r2SCAN+rVV10 run on Ba2CaTe3 (P-3m1) (remark: without LO-TO splitting) finished: highest zone-center phonon frequency = 189 cm-1
DFT-r2SCAN run on CaZnO2 (Pnma) (remark: without LO-TO splitting) finished: highest zone-center phonon frequency = 630 cm-1
r2SCAN+rVV10 run on Ge7F16 (Cc) (remark: without LO-TO splitting) finished: highest zone-center phonon frequency = 623 cm-1
DFT-r2SCAN run on Ba2CuTaO6 (Fm-3m) (remark: without LO-TO splitting) finished: highest zone-center phonon frequency = 754 cm-1
DFT-r2SCAN run on SrAgScS3 (P21/m) (remark: without LO-TO splitting) finished: highest zone-center phonon frequency = 306 cm-1
DFT-r2SCAN run on NbP (P-6m2) (remark: without LO-TO splitting) finished: highest zone-center phonon frequency = 366 cm-1; vs lab value: NbP (I41md): highest zone-centre phonon = 391 cm⁻¹ (single crystal, Raman at room temperature)
DFT-r2SCAN run on Cu2MnTe2 (F-43m) (remark: without LO-TO splitting) finished: highest zone-center phonon frequency = 197 cm-1
DFT-r2SCAN run on Ba3ZnIrO6 (C2/c) (remark: without LO-TO splitting) finished: highest zone-center phonon frequency = 622 cm-1
r2SCAN+U run on In2CrF6 (P-1) (remark: without LO-TO splitting) finished: highest zone-center phonon frequency = 501 cm-1
r2SCAN+U run on Sc2V3O8 (P-1) (remark: without LO-TO splitting) finished: highest zone-center phonon frequency = 712 cm-1
r2SCAN+rVV10 run on RuOCl2 (Immm) (remark: without LO-TO splitting) finished: highest zone-center phonon frequency = 683 cm-1
r2SCAN+rVV10 run on Cs2NaLi2I5 (C2/m) (remark: without LO-TO splitting) finished: highest zone-center phonon frequency = 301 cm-1
r2SCAN+U run on CoCrSbO6 (P42nm) (remark: without LO-TO splitting) finished: highest zone-center phonon frequency = 786 cm-1
DFT-r2SCAN run on Co3GeSi2 (P6/mmm) (remark: has imaginary modes; without LO-TO splitting) finished: highest zone-center phonon frequency = 443 cm-1
DFT-r2SCAN run on Rh3Te4 (C2/m) (remark: without LO-TO splitting) finished: highest zone-center phonon frequency = 193 cm-1
r2SCAN+U run on TaVO4 (I41md) (remark: without LO-TO splitting) finished: highest zone-center phonon frequency = 853 cm-1
r2SCAN+rVV10 run on AsTeS3 (P21/c) (remark: has imaginary modes; without LO-TO splitting) finished: highest zone-center phonon frequency = 368 cm-1
DFT-r2SCAN run on Mg2Te2O7 (Cm) (remark: without LO-TO splitting) finished: highest zone-center phonon frequency = 806 cm-1
DFT-r2SCAN run on Ti5AlSb2 (I4/mcm) (remark: without LO-TO splitting) finished: highest zone-center phonon frequency = 442 cm-1
DFT-r2SCAN run on Y3AsO6 (Cmc21) (remark: has imaginary modes; without LO-TO splitting) finished: highest zone-center phonon frequency = 702 cm-1
DFT-r2SCAN run on KNd2CuS4 (Cmcm) (remark: without LO-TO splitting) finished: highest zone-center phonon frequency = 321 cm-1
r2SCAN+rVV10 run on RbAuBr4 (P21/c) (remark: without LO-TO splitting) finished: highest zone-center phonon frequency = 249 cm-1
DFT-r2SCAN run on Bi2GeO5 (C2/c) (remark: without LO-TO splitting) finished: highest zone-center phonon frequency = 786 cm-1
r2SCAN+U run on CaNi(SeO4)2 (R-3) (remark: has imaginary modes; without LO-TO splitting) finished: highest zone-center phonon frequency = 898 cm-1
r2SCAN+rVV10 run on C22H12MnO8 (P-1) (remark: without LO-TO splitting) finished: highest zone-center phonon frequency = 3206 cm-1
DFT-r2SCAN run on SrRu2P2 (I4/mmm) (remark: without LO-TO splitting) finished: highest zone-center phonon frequency = 387 cm-1
DFT-r2SCAN run on Ba(AsF6)F (P-1) (remark: without LO-TO splitting) finished: highest zone-center phonon frequency = 705 cm-1
DFT-r2SCAN run on Ba2B10O17 (P-1) (remark: without LO-TO splitting) finished: highest zone-center phonon frequency = 1464 cm-1
DFT-r2SCAN run on GaSiO3 (P-31m) (remark: without LO-TO splitting) finished: highest zone-center phonon frequency = 828 cm-1
r2SCAN+U+rVV10 run on RbFeCl4 (Pnma) (remark: has imaginary modes; without LO-TO splitting) finished: highest zone-center phonon frequency = 408 cm-1
PBEsol+U run on EuMg2Sb2 (P-3m1) (remark: without LO-TO splitting) finished: highest zone-center phonon frequency = 235 cm-1
r2SCAN+U run on Mg2ZnMnO4 (I-42m) (remark: without LO-TO splitting) finished: highest zone-center phonon frequency = 536 cm-1